Computed values

As<sub>2</sub>O<sub>7</sub>Zn<sub>2</sub> (C2/m), at a pressure of 3 GPa by PBE => average volume per atom 12.1 Å^3/atom; vs experiment: As2O7Zn2 (C2/c) at ambient pressure: volume 12.13 Å³/atom (240 K, diffraction)
orthorhombic tridymite (O<sub>2</sub>Si) (C222<sub>1</sub>), -1% isotropic strain within the (001) plane by PBE+D3(BJ) => average volume per atom 13.2 Å^3/atom; vs experiment: unstrained O2Si (C2221): volume 15.08 Å³/atom (diffraction)
Li2BiVO6 (P4/m), at 6 GPa by PBE => average volume per atom 11.1 Å^3/atom
LaIn2 (Imma) by PBEsol => average volume per atom 27.3 Å^3/atom
RbScRu2O6 (I-42m) by PBEsol => average volume per atom 11.5 Å^3/atom
rock salt BaSe (Fm-3m), at a pressure of 0.5 GPa by r2SCAN => average volume per atom 36.7 Å^3/atom; vs experiment: BaSe (Fm-3m) at ambient pressure: volume 35.94 Å³/atom (diffraction)
NiAs-type TiSb (P63/mmc) by r2SCAN => average volume per atom 22.0 Å^3/atom; vs experiment: volume 22.91 Å³/atom (diffraction)
YPbPS (P4/mmm) by vdW-DF-cx => average volume per atom 24.1 Å^3/atom